Simulation summary

LiCd (Fd-3m), at the lattice parameters of LiAl / PBE+D3(BJ) / density of states N(E) averaged over approximately EF ± 0.2 eV 0.281 states/eV per atom / ⟨vF⟩ 11.40 10⁵ m/s
AgAl (P3m1) / PBEsol / density of states N(E) averaged over approximately EF ± 0.2 eV 0.267 states/eV per atom / ⟨vF⟩ 8.652 10⁵ m/s / direction-averaged Drude plasma frequency 6.819 eV / ωp (basal plane) 6.936 eV / free-carrier plasma energy in the c direction 6.580 eV / ρ0λ averaged over transport directions 11.46 10⁻¹⁶ Ω m²
BaGe (Cmcm), on the lattice of BaSi / PBE+D3 / density of states N(E) averaged over approximately EF ± 0.2 eV 0.371 states/eV per atom / ⟨vF⟩ 3.504 10⁵ m/s
hcp Re, (0001) in-plane biaxial strain of +2.4%, no out-of-plane cell relaxation / revPBE / density of states N(E) averaged over approximately EF ± 0.2 eV 0.888 states/eV per atom
NiAl (R-3m) / PBEsol / density of states N(E) averaged over approximately EF ± 0.2 eV 0.396 states/eV per atom / ⟨vF⟩ 6.357 10⁵ m/s / direction-averaged Drude plasma frequency 6.342 eV / ωp (basal plane) 5.430 eV / free-carrier plasma energy in the c direction 7.855 eV / ρ0λ averaged over transport directions 9.142 10⁻¹⁶ Ω m²
rock-salt TaC, ε_biax = +0.5% in the (001) plane / revPBE / density of states N(E) averaged over approximately EF ± 0.2 eV 0.315 states/eV per atom / ⟨vF⟩ 9.567 10⁵ m/s / energy relative to the unstrained structure 1.581 meV atom⁻¹ / mean in-plane normal stress in the tension-positive convention 4.074 GPa
fluorite-type PtGa2 (Fm-3m) / PBEsol / density of states N(E) averaged over approximately EF ± 0.2 eV 0.381 states/eV per atom / ⟨vF⟩ 10.59 10⁵ m/s / direction-averaged Drude plasma frequency 8.250 eV / ρ0λ averaged over transport directions 8.098 10⁻¹⁶ Ω m²
epsilon-HfH2 (I4/mmm), ε_biax = +1.6% in the (001) plane / LDA / density of states N(E) averaged over approximately EF ± 0.2 eV 0.144 states/eV per atom / direction-averaged Drude plasma frequency 4.129 eV / ωp (basal plane) 4.077 eV / free-carrier plasma energy in the c direction 4.229 eV / ρ0λ averaged over transport directions 19.28 10⁻¹⁶ Ω m² / ρλ figure of merit for basal-plane transport 19.88 10⁻¹⁶ Ω m²
AsAlNP (Pmm2), at the lattice parameters of GaAlNP / rSCAN / density of states N(E) averaged over approximately EF ± 0.2 eV 0.249 states/eV per atom / ⟨vF⟩ 6.416 10⁵ m/s
rock-salt SnAs (Fm-3m) / PBEsol / density of states N(E) averaged over approximately EF ± 0.2 eV 0.311 states/eV per atom / ⟨vF⟩ 15.12 10⁵ m/s / direction-averaged Drude plasma frequency 8.870 eV / ρ0λ averaged over transport directions 9.389 10⁻¹⁶ Ω m²
CuAl (P63/mmc) / WC / density of states N(E) averaged over approximately EF ± 0.2 eV 0.319 states/eV per atom / ⟨vF⟩ 7.309 10⁵ m/s
Hf2TiN3 (P-3m1) / PBEsol / density of states N(E) averaged over approximately EF ± 0.2 eV 0.335 states/eV per atom / direction-averaged Drude plasma frequency 7.296 eV / ωp (basal plane) 7.301 eV / free-carrier plasma energy in the c direction 7.286 eV / ρ0λ averaged over transport directions 7.722 10⁻¹⁶ Ω m² / ρλ figure of merit for basal-plane transport 7.422 10⁻¹⁶ Ω m²
TiH2 (I4/mmm), at the lattice parameters of HfH2 / WC / density of states N(E) averaged over approximately EF ± 0.2 eV 0.336 states/eV per atom / ⟨vF⟩ 2.688 10⁵ m/s
β-LiAl, pressure: 10 GPa / revPBE / density of states N(E) averaged over approximately EF ± 0.2 eV 0.154 states/eV per atom / ⟨vF⟩ 5.239 10⁵ m/s
IrO2 (P42/mnm), at 3 GPa / r²SCAN / density of states N(E) averaged over approximately EF ± 0.2 eV 0.470 states/eV per atom / direction-averaged Drude plasma frequency 3.940 eV / ωp (basal plane) 4.266 eV / free-carrier plasma energy in the c direction 3.188 eV / ρ0λ averaged over transport directions 11.99 10⁻¹⁶ Ω m² / ρλ figure of merit for basal-plane transport 10.65 10⁻¹⁶ Ω m²
WVN2 (P-6m2) / LDA / density of states N(E) averaged over approximately EF ± 0.2 eV 0.452 states/eV per atom / ⟨vF⟩ 4.625 10⁵ m/s
VWSi4 (Cmmm), on the lattice of TaWSi4 / PBEsol / density of states N(E) averaged over approximately EF ± 0.2 eV 0.346 states/eV per atom / direction-averaged Drude plasma frequency 3.644 eV / ρ0λ averaged over transport directions 17.35 10⁻¹⁶ Ω m²
Ta3TiC4 (P4/mmm) / PBEsol / density of states N(E) averaged over approximately EF ± 0.2 eV 0.325 states/eV per atom / polycrystalline shear modulus in the Voigt-Reuss-Hill approximation 224.9 GPa / VRH-averaged elastic modulus E 548.5 GPa / C11 613.8 GPa / C12 233.9 GPa / C13 134.3 GPa
fcc Ir (Fm-3m), +6.75% shear strain between [001] and [110] / r²SCAN / density of states N(E) averaged over approximately EF ± 0.2 eV 0.902 states/eV per atom / ⟨vF⟩ 7.908 10⁵ m/s / direction-averaged Drude plasma frequency 10.80 eV / ρ0λ averaged over transport directions 3.698 10⁻¹⁶ Ω m² / energy relative to the unstrained structure 56.91 meV atom⁻¹ / τ 18.93 GPa; vs experimental value: Ir (Fm-3m): product of resistivity and mean free path 3.8 10⁻¹⁶ Ω m² (film, 295 K, by Fuchs' model, Fuchs-Sondheimer fit of resistivity against thickness)
RuS2 (P42/mnm) / r²SCAN / density of states N(E) averaged over approximately EF ± 0.2 eV 0.355 states/eV per atom
hexagonal TiB2 / PBE / density of states N(E) averaged over approximately EF ± 0.2 eV 0.132 states/eV per atom
Cd2ZnGe (F-43m) / BLYP / density of states N(E) averaged over approximately EF ± 0.2 eV 0.419 states/eV per atom / ⟨vF⟩ 8.554 10⁵ m/s
AgCNi3 (Pm-3m), at the lattice parameters of MgCNi3 / LDA / density of states N(E) averaged over approximately EF ± 0.2 eV 0.988 states/eV per atom / largest single-site spin moment (m_max) 0.000 μB
rutile-type RuO2, +2.25% strain along the [110] axis, no transverse cell relaxation / PBEsol / density of states N(E) averaged over approximately EF ± 0.2 eV 0.603 states/eV per atom / direction-averaged Drude plasma frequency 3.586 eV / ρ0λ averaged over transport directions 11.69 10⁻¹⁶ Ω m² / energy relative to the unstrained structure 8.146 meV atom⁻¹ / σ_uniaxial (tensile > 0) 10.88 GPa; vs experimental value: unstrained RuO2 (P42/mnm): plasma energy 5.22 eV (Drude term of Drude-Lorentz fit, bulk)